CO2 (R-3c), at 1 GPa | DD-r2SCANH | theoretical min. direct gap 12.03 eV | median of the optical transition energies 15.44 eV
ZnAl4As4S (R3m) | M05 | theoretical min. direct gap 3.103 eV
In4Al2Sb3As3 (P-4m2), -2.4% biaxial strain in the (001) plane | TASK | theoretical min. direct gap 0.695 eV
GaInB$_{2}$As$_{4}$ (Cm) | PBEsol (remark: doubtful: the gap is so narrow that the bands may be crossed or inverted) | theoretical min. direct gap 0.107 eV
CaLiCl$_{3}$ (Cmc2$_{1}$), +3.38% shear, axes [001] and [010] | HSE06+D3 | theoretical min. direct gap 6.889 eV | strain energy 1.187 meV/atom | stress in shear 0.496 GPa
Sr2SeTe (P4/nmm) | PBEsol | theoretical min. direct gap 1.765 eV
TaLaN$_{2}$O (Fmmm), (100) in-plane biaxial strain of +1.5% | r²SCAN | theoretical min. direct gap 1.094 eV; vs measured: unstrained TaLaN2O (alloy, Imma): band gap = 2.0 eV (optical measurement)
W2MoSe4Te2 (P-6m2) | HSEsol | theoretical min. direct gap 1.259 eV
GeH$_{2}$Br$_{2}$ (C2/m) | HSE06 | theoretical min. direct gap 3.477 eV
TaNO$_{2}$F$_{6}$ (C2/m) | DD-RSH-CAM | theoretical min. direct gap 10.35 eV
AuBSe2 (I-42d) | HSE06 | theoretical min. direct gap 1.659 eV
Mg$_{2}$Ba$_{2}$Sb$_{3}$ (C2/m), ε_[001] = -0.5%, uniaxial | HSE06 | theoretical min. direct gap 0.815 eV | strain energy 0.183 meV/atom | stress along the uniaxial loading direction (positive for tension) -0.320 GPa
BaLuCuS2Se (Cmcm) | BLYP | theoretical min. direct gap 1.249 eV
MgLi$_{2}$SiS$_{4}$ (I$\bar{4}$), (001) in-plane biaxial strain of +1% | PBEsol | theoretical min. direct gap 3.463 eV
chalcopyrite SnZnAs$_{2}$, (001) in-plane biaxial strain of +1.5% | HSE06 | theoretical min. direct gap 0.531 eV | strain energy 3.146 meV/atom | mean biaxial stress (tension positive) 1.343 GPa; vs measured: unstrained SnZnAs2 (I-42d): band gap = 0.7 eV (polycrystal, thermal gap from Arrhenius slope of high-temperature conductivity)
chalcopyrite CdGeP2 (I-42d), +1.5% biaxial strain in the (001) plane | HSE06 | theoretical min. direct gap 1.588 eV | strain energy 3.017 meV/atom | mean biaxial stress (tension positive) 1.457 GPa; vs measured: unstrained CdGeP2 (I-42d): band gap = 1.8 eV (0 K)